Simulation summary

formula & symmetry & case & expt. & functional & result \\
\hline
β-NaFeO2-type LiGaS$_2$ & - & gap: G0W0, wavelength: 589, thickness: 500 & - & r2SCAN+rVV10 & calculated E$_P$ at the smallest direct gap 3.18 eV \\
Au1 F1 Hg2 S2 & C2 & - & - & r2SCAN+D4 & density ρ 8.55 g/cm3; formation energy with respect to competing phases 26 meV per atom \\
cesium silver oxide CsAgO & I4/mmm & - & - & r2SCAN meta-GGA & formation enthalpy -0.87 eV atom⁻¹ \\
NbIrGa intermetallic & F-43m & - & - & r2SCAN meta-GGA & formation enthalpy -0.51 eV atom⁻¹ \\
thallium manganese selenide TlMnSe$_2$ & P6$_3$/mmc & - & - & r2SCAN meta-GGA & energy of the lowest non-ferromagnetic order relative to the ferromagnetic state 73 meV per magnetic atom \\
potassium silver oxide KAgO & I4/mmm & - & KAgO (tetragonal, I-4): density = 4.04 g/cm³ (X-ray density) & r2SCANh & calculated min. direct gap 2.79 eV; density ρ 4.11 g/cm3; formation energy with respect to competing phases -78 meV per atom \\
InTaO4 & Cmcm & - & InTaO4 (P2/c): volume = 11.98 Å³/atom (diffraction) & GGA-PBE & V/N 15.4 Å3/atom \\
Ba5 Cl2 O9 Sb2 & R-3m & - & - & HSE06 hybrid DFT & calculated min. direct gap 2.99 eV \\
K2CoPdF6 & R-3 & - & - & r2SCAN+U & density ρ 4.13 g/cm3; formation energy with respect to competing phases 6 meV per atom \\
KMnMoF6 & F-43m & - & - & r2SCAN meta-GGA & V/N 15.8 Å3/atom \\
lithium manganese telluride LiMnTe$_2$ & P312 & - & - & r2SCAN meta-GGA & V/N 23.7 Å3/atom \\
LuMn$_5$Bi$_6$ intermetallic & C2/m & - & - & r2SCAN meta-GGA & density ρ 9.22 g/cm3; formation energy with respect to competing phases 47 meV per atom; cohesive energy 2.99 eV atom⁻¹; total DOS at the Fermi energy 0.33 per eV per atom \\
lithium manganese tin phosphide Li$_3$Mn$_2$SnP & P4mm & - & - & r2SCAN meta-GGA & density ρ 3.93 g/cm3; cohesive energy 3.04 eV atom⁻¹ \\
Cu2IO6 & P2 & - & - & r2SCAN+rVV10 & density ρ 6.18 g/cm3; formation energy with respect to competing phases 62 meV per atom; cohesive energy 3.43 eV atom⁻¹; total DOS at the Fermi energy 0.10 per eV per atom \\
Mg5Ni3Mn4O7 & P4/mmm & - & - & r2SCAN meta-GGA & formation enthalpy -1.98 eV atom⁻¹ \\
RbK2SmV2O8 & P-3m1 & - & - & r2SCAN+rVV10 & G-modulus 27 GPa; modulus of elasticity in tension 70 GPa \\
antifluorite Li$_2$Te & - & - & - & PBEsol's harmonic phonons, and in part a learned potential's expansion of a structure that it relaxed and DFT didn't & zero-point renormalization of the band gap -112 meV; E$_g$(300 K) − E$_g$(static) -168 meV; temperature coefficient of the band gap near 300 K -0.339 meV/K \\
sodium cadmium oxide Na$_2$CdO$_2$ & Pnc2 & - & - & r2SCAN meta-GGA & calculated band-gap energy 1.39 eV \\
AgIrF7 & Imma & - & - & GGA-PBE & density ρ 4.06 g/cm3; formation energy with respect to competing phases 6 meV per atom; cohesive energy 3.40 eV atom⁻¹; total DOS at the Fermi energy 0.69 per eV per atom \\
lithium silver aluminum sulfide LiAgAl$_2$S$_4$ & P2$_1$ & - & - & r2SCAN+rVV10 & net spin moment 0.00 Bohr magnetons per atom \\
neptunium nickel boride Np$_2$Ni$_{21}$B$_6$ & Fm-3m & - & - & r2SCAN meta-GGA & V/N 10.2 Å3/atom \\
Sc2Ni2Ga & Immm & - & - & r2SCAN meta-GGA & density ρ 5.84 g/cm3; formation energy with respect to competing phases -21 meV per atom; cohesive energy 4.66 eV atom⁻¹; total DOS at the Fermi energy 0.57 per eV per atom \\
Be1 F5 Sb1 & P1 & - & - & r2SCAN+rVV10 & formation enthalpy -2.93 eV atom⁻¹ \\
Ta$_5$W$_3$ intermetallic & P4/mmm & - & - & r2SCAN meta-GGA & density ρ 17.64 g/cm3; formation energy with respect to competing phases 2 meV per atom; total DOS at the Fermi energy 0.86 per eV per atom \\